Calculated properties

1. cubic titanium disulfide [Fd-3m]: PBE (remark: without LO-TO splitting) ω_max(Γ) 368 cm-1
2. PtNiCu2 [C2/m], at 1.5 GPa: PBE (remark: without LO-TO splitting) ω_max(Γ) 250 cm-1
3. Cs2PdC2 [P-3m1], at 1 GPa: PBE (remark: without LO-TO splitting) ω_max(Γ) 1830 cm-1; vs measured: Cs2PdC2 (P-3m1) at ambient pressure: highest zone-centre phonon 1841 cm⁻¹ (powder, Raman)
4. GeSi3C3Sn [Cm]: PET-OMAD-S (machine-learned potential) (remark: without LO-TO splitting) ω_max(Γ) 755 cm-1
5. ZrGe2Si3N8 [Pm]: PBEsol (remark: without LO-TO splitting) ω_max(Γ) 1049 cm-1
6. HfSnS4 [P-3m1]: PBE+D3(BJ) (remark: without LO-TO splitting) ω_max(Γ) 356 cm-1
7. MgZnO2 [Pmn21], -2% uniaxial strain along [010]: PBE (remark: without LO-TO splitting) ω_max(Γ) 535 cm-1
8. ordered NiGe0.4Si0.6 [C2/m]: MACE-MPA-0 (machine-learned potential) (remark: without LO-TO splitting) ω_max(Γ) 378 cm-1
9. Hf2V3N5 [R-3m]: MACE-MPA-0 (machine-learned potential) (remark: without LO-TO splitting) ω_max(Γ) 514 cm-1
10. ordered GaP0.5As0.5 [C2]: PBE (remark: without LO-TO splitting) ω_max(Γ) 344 cm-1
11. Sc2O2Te [I4/mmm]: SevenNet-l3i5 (machine-learned potential) (remark: without LO-TO splitting) ω_max(Γ) 489 cm-1
12. MgHgSe2 [R3m]: LDA (remark: without LO-TO splitting) ω_max(Γ) 279 cm-1
13. cadmoselite (cadmium selenide): SevenNet-0 (machine-learned potential) (remark: without LO-TO splitting) ω_max(Γ) 167 cm-1
14. Sc2InAl2N5 [R-3m], uniaxial [0001] strain of +2%, laterally clamped: PBEsol (remark: without LO-TO splitting) ω_max(Γ) 697 cm-1
15. ReSSe [P-3m1]: PBE+D3(BJ) (remark: without LO-TO splitting) ω_max(Γ) 377 cm-1
16. BaMnAu2 [P4/mmm]: SevenNet-0 (machine-learned potential) (remark: without LO-TO splitting) ω_max(Γ) 111 cm-1
17. α-LiFeO2-type lithium indium oxide: PBEsol (remark: without LO-TO splitting) ω_max(Γ) 545 cm-1
18. Y2InN3 [P-3m1]: PW91 (remark: without LO-TO splitting) ω_max(Γ) 547 cm-1
19. VZn2Al [P4/mmm], (100)-plane biaxial strain: -1%: LDA (remark: without LO-TO splitting) ω_max(Γ) 360 cm-1
20. Sn3Ge [P-4m2], -2.4% biaxial strain in the (001) plane, other dimensions held: PBE (remark: without LO-TO splitting) ω_max(Γ) 213 cm-1
21. rock-salt hafnium carbide, uniaxially strained by -1% along [001]: MACE-MPA-0 (machine-learned potential) (remark: without LO-TO splitting) ω_max(Γ) 415 cm-1
22. PtNiAl4 [I422]: MACE-MPA-0 (machine-learned potential) (remark: without LO-TO splitting) ω_max(Γ) 315 cm-1
23. Hf2TiO6 [Immm]: SevenNet-l3i5 (machine-learned potential) (remark: without LO-TO splitting) ω_max(Γ) 646 cm-1
24. RuCoMnNi [Pmmm]: MACE-MPA-0 (machine-learned potential) (remark: without LO-TO splitting) ω_max(Γ) 232 cm-1